Computed values

When unstrained Ni3Sn4 (C2/m) is measured, the volume is 17.86 Å³/atom (diffraction). We ran PET-OMAD-S (machine-learned potential) on Ni3Sn4 (space group C2/m) ((010) biaxial strain, ε = +0.8%) and found that its volume is 18 Å^3/atom.
When Ga2AlInAs3Sb (space group Pmm2) (-3% biaxial strain in the (010) plane) is calculated with PBEsol, the volume is 24 Å^3/atom.